DFT results

compound  symmetry  lab value  functional  result
MnNiIr2  P4/mmm  -  r2SCAN meta-GGA  net magnetic moment 0.00 μB per atom
ZnHfTeO6  P321  -  r²SCANh  volume 11.5 Å³ per atom
potassium yttrium double sulfate (KY(SO4)2)  P-3m1  -  r2SCAN meta-GGA  density 2.75 g/cm³; cohesive energy 5.01 eV/atom
K2NaInAs2  Ibam  volume 29.26 Å³/atom (diffraction)  HSEsol  volume 28.6 Å³ per atom
Cs2NaAlF6  Fm-3m  -  G₀W₀@r²SCAN  least direct gap by G0W0 from r2SCAN 11.69 eV; excess of the least direct gap over the band gap by G0W0 from r2SCAN 0.05 eV
chalcostibite copper antimony disulphide  -  optical gap 1.5 eV (surface oxidised to antimony oxide, optical measurements)  r2SCAN meta-GGA  theoretical band gap 0.97 eV
Au3ScCl6  R-3c  -  HSE06 hybrid DFT  theoretical least direct gap 2.95 eV
dilithium tetrafluoroberyllate (Li2BeF4)  Fd-3m  -  HSE06 hybrid DFT  theoretical band gap 11.52 eV
Na3AgO2  Ibam  -  r²SCAN+rVV10  density 4.06 g/cm³; energy above competing phases -36 meV/atom; cohesive energy 3.22 eV/atom
CuCoF6  C2/m  -  r²SCAN+U  largest atomic moment 3.08 μB; magnetisation 0.00 T; lead of parallel spins over the best other order -195 meV per magnetic atom
InIr3S6  Pc  -  r2SCAN meta-GGA  volume 17.1 Å³ per atom
SrLaCu2O6  P4/mmm  -  r2SCAN meta-GGA  volume 11.2 Å³ per atom
Li5GaSe4  I-42m  Li5GaSe4 (monoclinic Li5GaS4-type, P21/m): band gap 3.2 eV (powder, diffuse reflectance spectroscopy)  HSEsol  theoretical band gap 3.14 eV
NaMnIO6  P312  -  r2SCAN meta-GGA  density 4.47 g/cm³; energy above competing phases -17 meV/atom; cohesive energy 3.73 eV/atom
Ba5AuSb3  P63/mcm  -  r2SCAN meta-GGA  net magnetic moment 0.00 μB per atom
Nb2NH  P3m1  -  r2SCAN meta-GGA  net magnetic moment 0.00 μB per atom
ZrTaC2  R-3m  -  r2SCAN meta-GGA  shear modulus 209 GPa; Young's modulus 503 GPa
ZrFe5  P63mc  -  r2SCAN meta-GGA  formation energy -0.09 eV per atom
CaFeF6  C2/c  -  r²SCAN+U  formation energy -2.90 eV per atom
Mg4Sb2Te  Fd-3m  -  DFT (PBE)  formation energy -0.45 eV per atom
MnThNb2O8  C2  -  r²SCAN+U  theoretical least direct gap 3.78 eV
dilithium carbonate (Li2CO3)  Cc  -  r2SCAN meta-GGA  shear modulus 14 GPa; Young's modulus 37 GPa
Rb2Sn2O3  R-3m  -  HSE06 hybrid DFT  theoretical least direct gap 1.65 eV
LiHfSe2  P3m1  -  r2SCAN meta-GGA  density 6.61 g/cm³; energy above competing phases 75 meV/atom; cohesive energy 4.65 eV/atom; states at Fermi level 0.36 per eV per atom